DFT results

Calculations on N2S3O2 [C2/c, no. 15] with rev-vdW-DF2 yield a volume of 17 Å^3/atom.
Calculations on Y4SiO8 [C2/m] with SevenNet-0 (machine-learned potential) yield a volume of 14 Å^3/atom.
Calculations on Ga7N2As3Sb2 [R3m, no. 160] (external pressure of 2 GPa) with r²SCAN+rVV10 yield a volume of 20 Å^3/atom.
With DFT (PBEsol), we obtain for GaIn2BNP3 [P1, no. 1] (+1% (010) biaxial strain) a volume of 18 Å^3/atom.
Calculations on Hf2Sn3S4Se6 [P3m1] (-0.75% biaxial strain in the (0001) plane) with PET-OMat-S+D3(BJ) (machine-learned potential) yield a volume of 24 Å^3/atom.
With DFT (PBEsol), we obtain for silicon disulfide [P6322, no. 182] a volume of 28 Å^3/atom. Experiment gives SiS2 (I-42d) a volume of 21.34 Å³/atom (diffraction).
With DFT (PBEsol), we obtain for SnAg6SO8 [I41/amd, no. 141] a volume of 14 Å^3/atom.
Calculations on TeS [P1] with DFT (PBEsol) yield a volume of 26 Å^3/atom.